{"compound": "nevskite (bismuth monoselenide)", "space_group": "P3̄m1", "experiment": "a = 4.15, c = 22.84 Å (X-ray diffraction), density 8.31 g/cm³ (nevskite, from X-ray cell)", "method": "r²SCAN+D3(BJ)", "a [Å]": 4.214, "c-axis lattice parameter [Å]": 23.39, "mass density [g/cm^3]": 7.976, "average distance from each atom to its closest neighbor [Å]": 2.923, "distance from selenium to the closest atom in its first coordination shell [Å]": 2.858, "longest Se bond length in the first coordination shell [Å]": 3.096}
{"compound": "dibismuth triselenide (Bi₂Se₃)", "space_group": "C2/m", "experiment": "Bi2Se3 (R-3m): density 7.51 g/cm³ (298 K)", "method": "HSE06+D3", "a [Å]": 14.92, "b [Å]": 4.030, "c-axis lattice parameter [Å]": 9.780, "mass density [g/cm^3]": 7.422, "average distance from each atom to its closest neighbor [Å]": 2.715, "∠(a, c) of the conventional cell [deg]": 94.49}
{"compound": "Ag-Cu-In compound AgCuIn", "space_group": "P6̄m2", "system": "external pressure of 6 GPa", "method": "DFT-r2SCAN", "a [Å]": 4.531, "c-axis lattice parameter [Å]": 10.94, "mass density [g/cm^3]": 9.773, "average distance from each atom to its closest neighbor [Å]": 2.626, "distance from indium to the closest atom in its first coordination shell [Å]": 2.616, "longest In bond length in the first coordination shell [Å]": 3.007}
{"compound": "Sc4Ir2Zn", "space_group": "R-3m", "method": "DFT-r2SCAN", "a [Å]": 4.586, "c-axis lattice parameter [Å]": 21.98, "mass density [g/cm^3]": 7.834, "average distance from each atom to its closest neighbor [Å]": 2.742, "distance from scandium to the closest atom in its first coordination shell [Å]": 2.716, "longest Sc bond length in the first coordination shell [Å]": 3.375}
{"compound": "zinc cadmium oxide (ZnCd₅O₆)", "space_group": "P31m", "method": "DFT-PBEsol", "a [Å]": 6.144, "c-axis lattice parameter [Å]": 5.607, "mass density [g/cm^3]": 6.555, "average distance from each atom to its closest neighbor [Å]": 2.092}
{"compound": "Ga₄B₃As₇", "space_group": "R3m", "system": "+1% equibiaxial strain in (0001)", "method": "DFT-HSE06", "a [Å]": 3.775, "c-axis lattice parameter [Å]": 64.87, "mass density [g/cm^3]": 5.202, "average distance from each atom to its closest neighbor [Å]": 2.219, "distance from arsenic to the closest atom in its first coordination shell [Å]": 2.067, "longest As bond length in the first coordination shell [Å]": 2.448}
{"compound": "C₂N₂S₂Se", "space_group": "Pnma", "system": "external pressure of 1 GPa", "experiment": "C2N2S2Se (Pnma): a = 9.87, b = 13.03, c = 4.44 Å (diffraction, on the paper's own axes)", "method": "r²SCAN+D3(BJ)", "a [Å]": 9.508, "b [Å]": 12.65, "c-axis lattice parameter [Å]": 4.196, "mass density [g/cm^3]": 2.567, "average distance from each atom to its closest neighbor [Å]": 1.461}
{"compound": "GaAl2As3", "space_group": "P3m1", "method": "DFT-HSE06", "a [Å]": 4.014, "c-axis lattice parameter [Å]": 19.66, "mass density [g/cm^3]": 4.219, "average distance from each atom to its closest neighbor [Å]": 2.457, "distance from aluminum to the closest atom in its first coordination shell [Å]": 2.456, "longest Al bond length in the first coordination shell [Å]": 2.460}
{"compound": "Mo₃S₄Se₂", "space_group": "Cm", "system": "external pressure of 4 GPa", "method": "HSE06+D3", "a [Å]": 15.01, "b [Å]": 3.149, "c-axis lattice parameter [Å]": 6.982, "mass density [g/cm^3]": 6.207, "average distance from each atom to its closest neighbor [Å]": 2.396, "distance from selenium to the closest atom in its first coordination shell [Å]": 2.487}
{"compound": "Fe-Ni compound Fe₄Ni₃", "space_group": "I4/mmm", "method": "DFT-r2SCAN", "a [Å]": 2.491, "c-axis lattice parameter [Å]": 25.48, "mass density [g/cm^3]": 8.392, "average distance from each atom to its closest neighbor [Å]": 2.484, "distance from nickel to the closest atom in its first coordination shell [Å]": 2.466, "longest Ni bond length in the first coordination shell [Å]": 2.505}
{"compound": "thallium nickel aluminum fluoride (TlNiAlF₆)", "space_group": "P312", "method": "DFT-HSE06", "a [Å]": 5.160, "c-axis lattice parameter [Å]": 6.162, "mass density [g/cm^3]": 4.723, "average distance from each atom to its closest neighbor [Å]": 1.955, "distance from fluorine to the closest atom in its first coordination shell [Å]": 1.821, "longest F bond length in the first coordination shell [Å]": 2.019}
{"compound": "carbon diselenide (CSe₂)", "space_group": "P4₂/mnm", "system": "external pressure of 1 GPa", "method": "HSE06+D3", "a [Å]": 5.377, "c-axis lattice parameter [Å]": 6.052, "mass density [g/cm^3]": 3.226, "average distance from each atom to its closest neighbor [Å]": 1.683, "distance from carbon to the closest atom in its first coordination shell [Å]": 1.683, "longest C bond length in the first coordination shell [Å]": 1.683}